Simulation summary

1. LiNbO3-type NiTiO3: r2SCAN+U volume 10.1 A^3/atom [lab value: NiTiO3 (R-3): volume 10.11 Å³/atom (diffraction)]
2. cubic RhPdCuGa [F-43m, No. 216]: PBEsol volume 13.2 A^3/atom
3. rhombohedral Mg2Pd2Sn [R-3m, No. 166]: r²SCAN volume 17.3 A^3/atom
4. NaZnP7 [P1]: r2SCAN+rVV10 volume 19.9 A^3/atom
5. orthorhombic HgBr2 [Cmc21, No. 36]: r2SCAN+D4 volume 32.8 A^3/atom [lab value: volume 32.73 Å³/atom (diffraction)]
6. α-KNO3: r²SCAN volume 15.5 A^3/atom [lab value: volume 15.96 Å³/atom (298 K, diffraction)]
7. tetragonal Na2CdSnS4 [I-42m, No. 121]: r²SCAN volume 26.8 A^3/atom
8. BiCl [C2/m]: r2SCAN+D4 volume 31.8 A^3/atom
9. tetragonal CaPdN [P4/mmm, No. 123]: r²SCAN volume 16.3 A^3/atom
10. TlNbS2 [P63/mmc]: r²SCAN volume 20.8 A^3/atom
11. monoclinic NaAuS2 [C2/m, No. 12]: r2SCAN+rVV10 volume 22.2 A^3/atom
12. hexagonal RbNi3Se4 [P6/mmm, No. 191]: r²SCAN volume 25.5 A^3/atom
13. cubic Th4SbTe3 [Pm-3m, No. 221]: r²SCAN volume 31.8 A^3/atom
14. trigonal BiTe [P-3m1, No. 164]: r²SCAN volume 37.5 A^3/atom [lab value: volume 33.89 Å³/atom (diffraction)]
15. orthorhombic RbTlTe3 [Imm2, No. 44]: r²SCAN volume 37.8 A^3/atom
16. tetragonal ZrTiAs [I4/mmm, No. 139]: r²SCAN volume 17.7 A^3/atom
17. MgAg2 [I4/mmm]: r²SCAN volume 17.7 A^3/atom
18. wurtzite MgSe: r2SCAN+rVV10 volume 26.0 A^3/atom
19. ZrIrAs [Pnma]: r2SCAN+rVV10 volume 16.5 A^3/atom
20. CaTe [P63/mmc], no spin: r2SCAN+rVV10 volume 39.3 A^3/atom [lab value: CaTe (Fm-3m): volume 31.93 Å³/atom (diffraction)]
21. trigonal Sc2PH2 [P-3m1, No. 164]: r²SCAN volume 13.1 A^3/atom
22. tetragonal Ra2IrH4 [I4/mmm, No. 139]: r²SCAN volume 19.6 A^3/atom
23. orthorhombic Tb2HgTl3 [Cmmm, No. 65]: r²SCAN volume 26.2 A^3/atom
24. cubic Zr3Te [Pm-3m, No. 221]: r²SCAN volume 21.9 A^3/atom
25. triclinic RbCO2N6 [P-1, No. 2]: r2SCAN+rVV10 volume 13.5 A^3/atom [lab value: volume 13.90 Å³/atom (173 K, diffraction)]
26. tetragonal CsZrO2F [P4/mmm, No. 123]: r²SCAN volume 15.8 A^3/atom
27. trigonal MgZr2CF4 [P-3m1, No. 164]: r2SCAN+rVV10 volume 12.7 A^3/atom
28. beta-GaS [P63/mmc]: r2SCAN+D4 volume 21.6 A^3/atom [lab value: volume 21.57 Å³/atom (diffraction)]
29. RuCuBe2 [P4/mmm]: PBEsol volume 10.1 A^3/atom
30. rhombohedral GaGeCl3 [R-3, No. 148]: optB86b-vdW volume 27.7 A^3/atom
31. CaI3(SCN) [P21/m]: r2SCAN+rVV10 volume 32.5 A^3/atom
32. antifluorite Na2Se [Fm-3m, No. 225]: HSE06 volume 26.1 A^3/atom [lab value: volume 26.31 Å³/atom (diffraction)]